Simulation summary

We ran PBE+U on KNaCrO3 in #15 and found that its net magnetic moment is 0.33 μB per atom.

When MoCoSi in #189 (under uniaxial strain of -1.5% in the [11-20] direction) is calculated with GGA-PBE, the mean transverse strain is 0.491 %.

We ran PBE+D3(BJ) on Zr2TiMoSe8 in P2/m (-4.5% uniaxial strain along [010]) and found that its lattice constant a is 6.203 Å, its lattice constant b is 3.390 Å, its lattice constant c is 12.09 Å, its density is 6.258 g/cm³, its mean distance to the nearest neighbour is 2.575 Å and its shortest distance from Se to its first shell of neighbours is 2.535 Å.

We ran GGA-PBEsol on manganese(II) sulfide in #225 (remark: not the ground state) and found that its density of states within about 0.2 eV of the Fermi level is 0.621 states/eV per atom, its mean Fermi velocity is 5.740 10⁵ m/s, its spin polarisation near the Fermi level is -20.69 % and its largest spin moment on one atom is 3.831 μB. When it is measured, the ordered moment is 4.54 μB (for Mn, at 4.2 K, by neutron diffraction).

We ran rev-vdW-DF2 on PbGeO2 in #8 (under 8 GPa pressure) and found that its volume is 14.8 Å³ per atom.

We ran GGA-PBEsol on lithium zinc phosphate in #62 (remark: doubtful) and found that its hole mass (harmonic mean over directions) is 2.181 m_e.

We ran r2SCAN+rVV10 on AlB3N4 in #44 and found that its lattice constant a is 2.633 Å, its lattice constant b is 12.78 Å, its lattice constant c is 4.692 Å, its density is 2.429 g/cm³ and its mean distance to the nearest neighbour is 1.496 Å.

We ran GGA-PBEsol on 15R-silicon carbide (-1.2% (0001) biaxial strain) and found that its hole mass (harmonic mean over directions) is 0.723 m_e, its energy relative to the unstrained cell is 5.763 meV/atom and its mean in-plane stress, positive in tension is -7.525 GPa. In experiments on unstrained SiC (α, P63mc), the hole mass is 1 m_e (weighted average).

When GaPb in C2/m (on the lattice of AlPb) is calculated with GGA-PBEsol, the density of states within about 0.2 eV of the Fermi level is 0.412 states/eV per atom and the mean Fermi velocity is 11.05 10⁵ m/s.

When Ga5AlN4P2 in #156 (-3% (0001) biaxial strain) is calculated with PBE+D4, the density of states within about 0.4 eV of the Fermi level is 0.093 states/eV per atom.

When AuO2 in Fd-3m is calculated with rVV10, the formation energy is 0.22 eV per atom.

When beta-silicon nitride in #176 (+2% biaxial strain in (0001), no Poisson relaxation) is calculated with GGA-PBEsol (remark: doubtful), the energy relative to the unstrained cell is 14.85 meV/atom.